1. Fe<sub>3</sub>NiB<sub>2</sub> (space group Fmm2): AM05 mean density of states in a window of roughly ±0.2 eV centred on E<sub>F</sub> 0.742 states/eV per atom, spin polarization near the Fermi level -19.74 %, maximum spin magnetic moment on a single atom 2.003 μ_B
2. ordered Mg<sub>0.25</sub>Zn<sub>0.75</sub>S<sub>0.5</sub>Te<sub>0.5</sub> (space group P3m1): PBE+D3(BJ) hole effective mass m<sub>h</sub>* harmonically averaged over directions 0.274 m0, G<sub>Hill</sub> 19.49 GPa, Hill-averaged Young's modulus 52.21 GPa, C11 82.84 GPa, C12 45.15 GPa
3. AlGa<sub>2</sub>PAs<sub>2</sub> (space group Imm2): PET-OMAD-S (machine-learned potential) volume 21.9 Å3/atom
4. Pt<sub>3</sub>TeS<sub>2</sub>Se<sub>3</sub>, atomically thin sheet, -1% biaxial strain in its plane: DFT (PBEsol) ⟨d<sub>NN</sub>⟩ 2.449 Å, vertical distance between the top and bottom atoms 2.842 Å, minimum first-shell distance around S 2.388 Å, distance from S to its farthest first-shell neighbor 2.388 Å
5. ordered In<sub>0.5</sub>Al<sub>0.5</sub> (space group R-3m): PW91 volume 22.3 Å3/atom
6. GePbCSn (space group P3m1), at 2 GPa: rev-vdW-DF2 relative volume change -3.506 %
7. Mo<sub>2</sub>Ru<sub>3</sub> (space group R-3m): DFT (PBE) mean density of states in a window of roughly ±0.2 eV centred on E<sub>F</sub> 1.248 states/eV per atom
8. IrNi<sub>3</sub>Si<sub>4</sub> (space group R3): DFT (PBEsol) crystal density 8.528 g/cm^3, ⟨d<sub>NN</sub>⟩ 2.362 Å, lattice parameter a 6.425 Å, lattice parameter c 7.853 Å, average Ir-site bond length (7 nearest neighbors) 2.467 Å
9. cubic Laves phase CaPd<sub>2</sub>: DFT (PBE) (remark: without LO-TO splitting) highest Γ-point phonon frequency 250 1/cm
10. KHg<sub>2</sub> (space group Imma): PET-MAD-S 1.6 (machine-learned potential) volume 31.7 Å3/atom [experimental value: volume 30.55 Å³/atom (diffraction)]
11. theta-tantalum mononitride, +1% biaxial strain in the (0001) plane: DFT (r2SCAN) volume 10.9 Å3/atom [experimental value: unstrained TaN (P-6m2): volume 10.78 Å³/atom (diffraction)]
12. Ta<sub>3</sub>Mo<sub>2</sub>CrN<sub>6</sub> (space group P3m1): LAK (remark: doubtful: it includes the strain energy of another functional's geometry) formation enthalpy -0.59 eV atom⁻¹
13. GeIn<sub>3</sub>SbSe<sub>7</sub> (space group P3m1), -1.5% biaxial strain in the (0001) plane: rVV10 volume 26.1 Å3/atom
14. rock-salt cesium chloride, at 6 GPa: DFT (PBEsol) lattice parameter a 6.405 Å, crystal density 4.255 g/cm^3, ⟨d<sub>NN</sub>⟩ 3.203 Å, minimum first-shell distance around Cl 3.203 Å, distance from Cl to its farthest first-shell neighbor 3.203 Å, relative volume change -20.02 % [experimental value: CsCl (halite type, Fm-3m) at ambient pressure: density 3.23 g/cm³ (high-temperature phase); CsCl (β (B1), Fm-3m) at ambient pressure: a = 7.1 Å (above 730 K)]
15. Ba2NbZrO6 (space group P4/mmm), +2.25% shear strain between [110] and [001]: DFT (PBE) mean density of states in a window of roughly ±0.2 eV centred on E<sub>F</sub> 0.235 states/eV per atom, elastic strain energy 1.831 meV atom⁻¹, τ<sub>shear</sub> 1.779 GPa
16. ZrNb<sub>2</sub>TaSi<sub>8</sub> (space group C222): DFT (r2SCAN) volume 15.0 Å3/atom